Computed values

compound & space group & system & functional & result & lab value \\
\hline
BaIr$_{2}$Al$_{2}$ & P4/nmm, #129 & - & r2SCAN & mass density 9.26 g/cc; ΔE vs. competing phases 71 meV per atom; E$_{coh}$ 5.45 eV per atom; electronic density of states at the Fermi level N(E$_{F}$) 0.38 per eV per atom & - \\
beryllium tungstate & I$\bar{4}$, #82 & - & r2SCAN, averaged at 300 K & ⟨m$_{h}$*⟩ 3.28 m0 & - \\
LuO(OH) & Pmn21 & - & HSE06 & theoretical min. direct gap 6.30 eV & - \\
Hg$_{2}$Br$_{2}$ClF & Cm, #8 & - & HSE06 & theoretical band gap 3.0 eV & - \\
ErPO4 & I41/amd & - & r2SCAN & formation enthalpy -3.3 eV per atom & formation enthalpy = -1985 kJ/mol (powder, 298 K, oxide-melt drop solution calorimetry) \\
AsCaI3Th(001) surface & P2_1/m & - & r2SCAN+rVV10 & ionization energy 5.8 eV & - \\
KLi$_{5}$O$_{3}$ & P4/nmm, #129 & - & r2SCAN & atomic volume 10 A^3/atom & - \\
LaRhSi (001) surface & P4/nmm, #129 & - & PBE & WF 2.3 eV & - \\
BaAuSn & Imm2, #44 & - & r2SCAN & atomic volume 29 A^3/atom & - \\
BaY$_{2}$PdO$_{5}$ & P4/mbm, #127 & - & r2SCAN & theoretical min. direct gap 2.64 eV & - \\
CaCuOCl & Cmcm, #63 & - & r2SCAN & mass density 3.25 g/cc; ΔE vs. competing phases 13 meV per atom; E$_{coh}$ 4.56 eV per atom & - \\
hexagonal 4H-SiC with Al at a doping level of 10^20.7 cm⁻³ (growth conditions: 2200 °C, anion share 0.7) & - & - & VASP (PBEsol with hybrid band edges) & log10 p (cm^-3) 18.22; acceptor ionization energy 0.354 eV; supersaturation (μ − μ$_{sat}$) 0.305 eV & - \\
δ-lithium aluminum oxide & - & - & r2SCAN & formation enthalpy -2.9 eV per atom & LiAlO2 (P41212): formation enthalpy = -1190 kJ/mol (298 K, Kubaschewski's thermochemical tables) \\
Sc5TaN6 & C2/m & - & r2SCAN & mass density 6.10 g/cc; E$_{coh}$ 6.81 eV per atom; electronic density of states at the Fermi level N(E$_{F}$) 0.19 per eV per atom & - \\
anti-Ruddlesden–Popper Ca$_{4}$As$_{2}$O & I4/mmm, #139 & - & r2SCAN & theoretical min. direct gap 1.82 eV & - \\
hexagonal YAlO3 & P63/mmc & - & r2SCAN & bulk modulus B$_{0}$ 188 GPa & YAlO3 (Pnma): bulk modulus = 200.4 GPa \\
LiAg$_{2}$PO$_{4}$ & I$\bar{4}$, #82 & - & HSE06 & theoretical band gap 2.8 eV & - \\
silicon disulfide & C2, #5 & - & r2SCAN & r2SCAN-calculated ε$_{inf}$ 3.16 & - \\
LaCoNi4 & Cmmm & - & r2SCAN & formation enthalpy -0.2 eV per atom & LaCoNi4 (CaCu5 type, P6/mmm): formation enthalpy = -147.3 kJ/mol (298 K) \\
KCl3 & P-3c1 & - & DD-r2SCANH & excess of the smallest direct bandgap over the fundamental bandgap at the DD-r2SCANH level 0.00 eV & - \\
Cd$_{2}$(PO$_{4}$)(OH) & P$\bar{1}$, #2 & - & r2SCAN+rVV10 & mass density 4.88 g/cc; E$_{coh}$ 4.36 eV per atom & - \\
Ca$_{5}$Bi$_{3}$ & P6$_{3}$/mcm, #193 & - & r2SCAN & magnetization M 0.1 μB per atom & - \\
potassium orthosilicate & P$\bar{4}$2$_{1}$c, #114 & - & r2SCAN & magnetization M 0.0 μB per atom & - \\
La$_{2}$TeI$_{2}$ & R$\bar{3}$m, #166 & - & vdW-DF3-opt2 & E$_{exfol}$ 14.0 meV Å⁻² & - \\
NaNb3O3 & Pm-3m & - & r2SCAN & mass density 7.07 g/cc; ΔE vs. competing phases 278 meV per atom; E$_{coh}$ 5.89 eV per atom; electronic density of states at the Fermi level N(E$_{F}$) 0.56 per eV per atom & - \\
Li$_{4}$In$_{2}$O$_{5}$ & Cmmm, #65 & - & the study of doping limits (r2SCAN, against HSE06's band edges) & depth of the n-type pinning level below the bottom of the conduction band 0.51 eV; p-type doping limit above the VBM 0.78 eV & - \\
La$_{2}$Rh$_{2}$InSnGe$_{2}$ & Immm, #71 & - & r2SCAN & formation enthalpy -0.8 eV per atom & - \\
SmTiO$_{3}$Cl & C2/m, #12 & - & r2SCAN & energy of the self-trapped hole level above the valence band maximum 2.16 eV; self-trapping energy for holes 0.83 eV & - \\
ScRu$_{4}$B$_{4}$ & I4$_{1}$/acd, #142 & compare: mixture & LDA against the same mixture & ΔE$_{LDA}$ vs. competing-phase mixture 72 meV per atom & - \\
Si: the Si(001) surface with 3 O and 2 Si added, structure 54fbbe & - & - & our DFT code (PBEsol) & E − E$_{start}$ -2.26 eV & - \\
YHf$_{2}$W$_{3}$Re$_{3}$ (0001) surface & P$\bar{3}$m1, #164 & another cut & r2SCAN & surface energy 2.4 J/m2 & - \\
CsRh2P2 & I4/mmm & - & r2SCAN & atomic volume 22 A^3/atom & - \\